First-principles data

Formula  Space group  Case  Functional  Remark  Result  measured
intermetallic VNi  R-3m  -  MEAM (force field)  -  energy relative to the CsCl type structure 147.7 meV/atom  -
Ag2SrCaMg2Si2N6  C2  -  MACE-MPA-0+D3(BJ) (machine-learned potential)  -  bulk modulus 121 GPa  -
Ca2SiO4  I4/mmm  at p = 16 GPa  r2SCAN  -  bulk modulus 244 GPa  Ca2SiO4 (P21/c) at ambient pressure: bulk modulus 103 GPa (powder)
uranium cobalt germanide (UCo2Ge2)  I4/mmm  -  PBEsol  -  theoretical band gap 0.00 eV  band gap 0 eV (LT, ThCr2Si2 type, a metal, no gap)
Chevrel-phase Mo3S4  -  -2.25% [1-100] uniaxial strain, lateral dimensions fixed  r2SCAN  -  mean distance to the nearest neighbour 2.409 Å; shortest distance from S to its first shell of neighbours 2.405 Å; longest distance from S to its first shell of neighbours 2.455 Å  -
YTi2B2  I4/mmm  on the lattice of LaTi2B2  HSE06  -  density of states within about 0.2 eV of the Fermi level 0.413 states/eV per atom  -
Mg2TiO4  Imma  -0.8% biaxial strain in the (010) plane  HSE06  -  lattice constant a 5.825 Å; lattice constant b 12.10 Å; lattice constant c 8.381 Å; density 3.609 g/cm³; mean distance to the nearest neighbour 1.892 Å; shortest distance from Ti to its first shell of neighbours 1.799 Å  unstrained Mg2TiO4 (Fd-3m): density 3.52 g/cm³ (293 K)
intermetallic Mo5Ni2  C2/m  at p = 9 GPa  r2SCAN  -  longest distance from Mo to its first shell of neighbours 2.937 Å; change in volume -3.339 %  -
MgAlInSiO6  R3  -  HSE06+BSE  -  refractive index at 589 nm with excitons 1.917  -
double perovskite MgLa2GeO6  -  -  MACE-MPA-0 (machine-learned potential)  -  volume 12.1 Å³ per atom  -
intermetallic Nb5Ni  P4/mmm  -  HSE06  -  theoretical band gap 0.00 eV  -
lithium manganese oxide (Li14Mn2O9)  P-3  +1% biaxial strain parallel to (0001)  r2SCAN  -  volume 9.4 Å³ per atom  -
TeAsI  P21/m  +1.2% biaxial strain in the (100) plane  CAM-B3LYP  -  theoretical smallest direct gap 3.461 eV  -
Ca2MgO3  Immm  -  AFQMC  -  cohesive energy 5.309 eV/atom  -
gallium antimonide (GaSb)  Fm-3m  -  HSE06  -  density of states within about 0.2 eV of the Fermi level 0.492 states/eV per atom; mean Fermi velocity 12.56 10⁵ m/s  -
Sr5B3O9F  Cm  -  PBEsol  doubtful  hole mass (harmonic mean over directions) 2.996 m_e  -
BaZn3Si  P4/nmm  -  r2SCAN  -  volume 21.3 Å³ per atom  -
Sc4SbS2  Cmcm  -3% biaxial strain parallel to (001)  PET-OMAD-S (machine-learned potential)  -  energy relative to the unstrained cell 15.75 meV/atom; mean in-plane stress, positive in tension -4.218 GPa  -
Sn7Ge7Si2  P3m1  -  SevenNet-l3i5 (machine-learned potential)  -  bulk modulus 52 GPa  -
potassium lithium indium arsenide (KLiInAs)  R3m  -  PBEsol  -  hole mass (harmonic mean over directions) 0.451 m_e  -
Nb2V2CN3  Cmmm  -  PBEsol+DMFT  -  largest lasting moment of a d shell in the paramagnet 0.432 μB; largest instantaneous moment of a d shell 1.825 μB; mass enhancement of the quasiparticles 1.465  -
kesterite Cu2ZnGeS4  I-4  -  PBEsol  -  volume 18.2 Å³ per atom  -
intermetallic NiFe  R-3m  -  PBEsol  -  net magnetic moment 1.53 μB per atom  Fe0.5Ni0.5 (alloy, Fm-3m): saturation moment per atom 1.56 μB (single crystal, 300 K, disordered, volume magnetization)
CClN  Pmmn  at 3 GPa  r2SCAN+D3(BJ)  doubtful  hole mass (harmonic mean over directions) 2.118 m_e  -
Ca2AuO2Cl  R-3m  +2% biaxial strain parallel to (0001)  PBEsol  -  mean electron effective mass 0.56 electron masses  -
Pt2Pd8MgInGe2  I4/mmm  -  r2SCAN  -  density of states within about 0.4 eV of the Fermi level 0.575 states/eV per atom  -
SiTe2  I4/mcm  at 4.5 GPa  MACE-MPA-0 (machine-learned potential)  -  volume 24.2 Å³ per atom  -
intermetallic VRhCoNi  Pmmm  -  LDA  -  net magnetic moment 0.13 μB per atom  -
wurtzstannite Cu2ZnSnS4  -  +2.4% biaxial strain parallel to (010)  HSE06  -  volume 20.8 Å³ per atom  unstrained Cu2ZnSnS4 (I-4): volume 20.02 Å³/atom (293 K, diffraction)
CaPd2GeSi  P4/nmm  -  MACE-MPA-0 (machine-learned potential)  -  shear modulus (Hill average) 24.40 GPa; Young's modulus (Hill average) 67.25 GPa; elastic constant C11 128.0 GPa; elastic constant C12 52.34 GPa; elastic constant C13 87.84 GPa; elastic constant C33 129.5 GPa  -
potassium copper fluoride (KCuF6)  R-3  -  PBEsol  -  elastic constant C44 4.80 GPa; longitudinal speed of sound in a polycrystal 2.629 km/s; transverse speed of sound in a polycrystal 1.249 km/s; elastic Debye temperature 174.2 K  -
InGaAs2  P3m1  +0.8% biaxial strain in the (10-10) plane  r2SCAN  -  lattice constant c 20.77 Å; density 5.361 g/cm³; mean distance to the nearest neighbour 2.533 Å; shortest distance from In to its first shell of neighbours 2.595 Å; longest distance from In to its first shell of neighbours 2.664 Å; strain normal to the (10-10) plane -0.502 %  -